DFT-r2SCAN run on IrZnBr6 (space group R-3, rhombohedral) finished: atomic volume = 25.2 Å3/atom
MACE-MPA-0+D3(BJ) (machine-learned potential) run on Te4As3PSe2 (space group Cm, monoclinic) (remark: without LO-TO splitting) finished: highest optical phonon frequency at Γ = 248 cm⁻¹
DFT-PBEsol run on TiZrHf2O8 (space group P-42m, tetragonal), +1% (001) biaxial strain, out-of-plane dimension fixed finished: ε(0) = 31.8
rSCAN run on Pt5SSe4Te5 (space group P3m1, trigonal) finished: theoretical E_gap = 0.00 eV
optB88-vdW run on PbMn4Sc4Si3 (space group I4mm, tetragonal), (101)-layered antiferromagnetic order finished: electronic density of states near the Fermi level (within about 0.4 eV) = 0.876 states/eV per atom, maximum local spin moment = 0.856 Bohr magnetons
SevenNet-0 (machine-learned potential) run on BaSiOSe2 (space group P212121, orthorhombic), cell parameters taken from SrSiOSe2 finished: polycrystalline shear modulus in the Voigt-Reuss-Hill approximation = 11.60 GPa, aggregate Young's modulus Y (VRH) = 31.09 GPa, VRH Poisson's ratio = 0.340, isotropic aggregate V_P = 3.227 km s⁻¹, v_t (polycrystal) = 1.588 km s⁻¹, θ_D from elastic constants = 182.8 K
HSE06+D3 run on Nb2O5 (space group P-1), at 12 GPa finished: distance from oxygen to the furthest atom in its first coordination sphere = 2.192 Å, ΔV/V_0 = -21.64 %
G0W0+BSE run on pyrite-type GeN2, [111] axis strained uniaxially by -1% finished: binding energy of the first direct exciton = 0.321 eV, reflectance at 589 nm = 19.29 %, refractive index n (λ = 589 nm) = 2.566
rev-vdW-DF2 run on WTi2S2Se4 (space group P3m1, trigonal) finished: formation energy = -0.95 eV/atom
DFT-r2SCAN run on Pd4Mn (space group P-1, triclinic), [010] axis strained uniaxially by +0.5% finished: atomic volume = 15.0 Å3/atom
rSCAN run on AlFeLi2O4 (space group Pmn21, orthorhombic) finished: atomic volume = 10.4 Å3/atom
LDA+SOC run on NbMn3Te4 (space group P-43m) finished: electronic density of states near the Fermi level (within about 0.2 eV) = 1.128 states/eV per atom, maximum local spin moment = 3.530 Bohr magnetons, maximum on-site orbital magnetic moment (absolute value) = 0.059 Bohr magnetons
HSE06+D3(BJ) run on VMo3S8 (space group P-6m2, hexagonal), -0.75% equibiaxial strain in (0001) finished: maximum local spin moment = 1.086 Bohr magnetons
Hartree-Fock run on Lu2Si2O7 (space group C2/m, monoclinic), under 3 GPa finished: theoretical lowest direct bandgap = 15.09 eV [expt.: Lu2Si2O7 (C2/m) at ambient pressure: optical gap 7.15 eV (10 K, exciton peak in synchrotron VUV luminescence excitation)]
HISS run on C4H6As10 (space group P21/c) finished: theoretical lowest direct bandgap = 0.816 eV
MACE-MPA-0 (machine-learned potential) run on PtSiGe (space group I-4, tetragonal) finished: bulk modulus K = 141 GPa